Simulation summary

cubic Cs3AlF6 (Fm-3m), +2% uniaxial strain along [111]
functional: MACE-MPA-0 (machine-learned potential)
volume per atom: 21.1 A^3/atom
experiment: unstrained Cs3AlF6 (Fm-3m): volume 20.26 Å³/atom (diffraction)

trigonal Cd6S5Te (P3m1, #156), ε_biax = -2.25% in the (0001) plane
functional: DFT-PBEsol
volume per atom: 25.6 A^3/atom

tetragonal Sc5In2N7 (I4/mmm, #139), pressurized to 9 GPa
functional: DFT-PBEsol
volume per atom: 11.2 A^3/atom

ScFe6Ge6 (P6/mmm), no spin
functional: DFT-PBE
volume per atom: 13.4 A^3/atom
experiment: ScFe6Ge6 (P6/mmm): volume 13.66 Å³/atom (diffraction)

monoclinic TiSi3O8 (C2, #5)
functional: DFT-PBEsol
volume per atom: 17.2 A^3/atom

monoclinic Ta4Co7Cu (C2/m, #12), ε_biax = +0.5% in the (100) plane
functional: MACE-MPA-0 (machine-learned potential)
volume per atom: 12.9 A^3/atom

Cd2SeTe (R3m)
functional: SevenNet-l3i5 (machine-learned potential)
volume per atom: 33.1 A^3/atom

tetragonal BaTiO3 (P4mm, #99), ε_biax = +1.6% in the (100) plane
functional: PET-OMAD-S (machine-learned potential)
volume per atom: 13.0 A^3/atom
experiment: unstrained BaTiO3 (P4mm): volume 12.81 Å³/atom (298 K, diffraction)